Formula	Symmetry	Case	Method	Remark	Result	experiment
Lu₂C	R-3m	-	HISS	-	B_0 82 GPa	-
Co2Ni	P-3m1	-	DFT-PBEsol	without LO-TO splitting	top zone-centre optical mode 287 cm^-1	-
Nb₂ZrSi₂C₅	P3m1	P3m1 order with 40% unlike pairs	BEEF-vdW	doubtful: it includes the strain energy of another functional's geometry	energy difference ΔE with respect to the P3m1 arrangement having 20% dissimilar-atom pairs 50.56 meV/atom	-
AlMnSi	Pnma	-	MACE-MPA-0 (machine-learned potential)	without LO-TO splitting	top zone-centre optical mode 442 cm^-1	-
nickel ditelluride	P6₃/mmc	-	DFT (LDA)	doubtful: it includes the strain energy of another functional's geometry	formation energy -0.07 eV/atom	NiTe2 (P-3m1): formation enthalpy -21 kcal/mol (298 K)
Pt₂CoMo	Pmm2	spins up-up-down-down	DFT (r2SCAN)	-	theoretical E_gap 0.00 eV	-
Co₂TiAs₂	P-3m1	+0.5% uniaxial strain along [1-100]	PBEsol+DMFT	-	maximum dynamically screened moment of a d shell in the paramagnetic state 0.171 μB; max. d-shell μ_inst 1.619 μB; m*/m_band 1.339	-
Ga₂Ir₂La	I4/mmm	-	DFT (r2SCAN)	-	elastic tensor component C33 183.1 GPa; elastic tensor component C44 57.49 GPa; Voigt-Reuss-Hill Poisson ratio ν_VRH 0.298; longitudinal wave speed c_L in a polycrystal 4.205 km/s; transverse sound velocity v_t of the polycrystalline aggregate 2.257 km/s; Debye temperature derived from elastic moduli 282.0 K	-
InAlGa₄N₆	Cmmm	-0.8% uniaxial strain along [001]	rev-vdW-DF2	-	theoretical E_gap 0.00 eV	-
ZnCuCoTi	F-43m	-	PET-OMat-S (machine-learned potential)	-	B_0 144 GPa	-
Ni₂NpGe₂	P4/mmm	+0.5% uniaxial strain along [001]	DFT (r2SCAN)	-	net spin moment 0.01 Bohr magnetons per atom	-
Cu₃Li	Pm-3m	on the lattice of AuCu3	DFT-PBEsol	-	mean distance to the closest neighbouring atom 2.638 Å; mean Li-site bond distance (CN = 12) 2.638 Å	-
Co₂RuTa	P4/mmm	-	PET-OMAD-S (machine-learned potential)	-	average volume per atom 12.5 Å^3/atom	-
CuCoAgW	F-43m	-	DFT-PBEsol	doubtful	N(E) within ~0.2 eV of E_F 0.964 states/eV per atom; maximum site-projected spin moment 0.710 μB	-
InBN₂	P3m1	-	PET-MAD-S 1.6 (machine-learned potential)	doubtful: the cell is unstable against strain in DFT	elastic tensor component C11 1.40 GPa; elastic tensor component C12 377.6 GPa; elastic tensor component C13 116.1 GPa; elastic tensor component C33 570.5 GPa; elastic tensor component C44 42.75 GPa	-
AgCuRb₄P₂	Cm	-	vdW-DF2	-	electron band mass 0.30 mₑ	-
FeMn₂Ge	P4/mmm	-	PBEsol+SOC	-	N(E) within ~0.2 eV of E_F 0.646 states/eV per atom; maximum site-projected spin moment 2.014 μB; maximum magnitude of the site-projected orbital moment 0.049 μB	-
ZrHf₃O₈	P-4m2	-1% biaxial strain in the (001) plane	GLLB-SC	doubtful	directional harmonic mean hole mass ⟨1/m_h*⟩⁻¹ 1.293 mₑ	-
tricopper silicide	Fm-3m	-	hybrid DFT (HSE06)	-	N(E) within ~0.2 eV of E_F 0.183 states/eV per atom; mean magnitude of the group velocity on the Fermi surface 13.43 10⁵ m/s; Hill-averaged shear modulus G_H 32.37 GPa; Hill-averaged Young's modulus 90.11 GPa; elastic tensor component C11 143.4 GPa; elastic tensor component C12 136.4 GPa	-
Ga₂Pt₂ScAl	P-3m1	-	r²SCAN-L	-	average volume per atom 16.2 Å^3/atom	-
Cu₂CaSrAs₂	P-3m1	+1.5% uniaxial strain along [0001]	DFT (r2SCAN)	-	strain-induced change in total energy 1.038 meV/atom; uniaxial normal stress (compression negative) 1.238 GPa	-
CaLa2Se3	P-3m1	-	SCAN	doubtful: it includes the strain energy of another functional's geometry	formation energy -2.22 eV/atom	-
Ti₅VC₆	C2/m	+1.5% biaxial strain in the (100) plane	MACE-MPA-0 (machine-learned potential)	-	strain-induced change in total energy 7.808 meV/atom; half-trace of the in-plane stress tensor (compression negative) 8.214 GPa	-
Y₂SeO₆	I-42m	-3% biaxial strain in the (110) plane, other dimensions held	DFT (LDA)	doubtful	directional harmonic mean hole mass ⟨1/m_h*⟩⁻¹ 1.737 mₑ	-
TiCoAgO₄	Pnma	-	DFT (r2SCAN)	-	net spin moment 0.00 Bohr magnetons per atom	-
Hg₄CdMgS₂Se₄	P1	-	DFT (r2SCAN)	-	electron band mass 0.04 mₑ	-
YLaNa₂Se₄	P2/m	-	DFT-PBEsol	-	directional harmonic mean hole mass ⟨1/m_h*⟩⁻¹ 0.508 mₑ	-
AgNi2VS4	P-42m	+1% biaxial strain in the (001) plane	MACE-MPA-0 (machine-learned potential)	-	average volume per atom 21.3 Å^3/atom	-
Nb₃ZrSi₂Sn₂	P-6m2	-	PET-OMat-S (machine-learned potential)	-	average volume per atom 20.1 Å^3/atom	-
HfRb₄S₄	I-42m	-	PET-OMat-S (machine-learned potential)	-	average volume per atom 46.7 Å^3/atom	-
BiTi	P6₃/mmc	started as NiAs type	OFR2	-	N(E) within ~0.2 eV of E_F 0.925 states/eV per atom; mean magnitude of the group velocity on the Fermi surface 2.253 10⁵ m/s; E − E(CsCl-type) -221.7 meV/atom	-
Sr3SiO	Imma	+1% biaxial strain in the (100) plane	r²SCANh	-	theoretical min. direct gap 0.767 eV	Sr3SiO (Pnma): optical gap 0.84 eV (from a Tauc plot for a direct gap, at room temperature, by diffuse reflectance, on a pressed powder)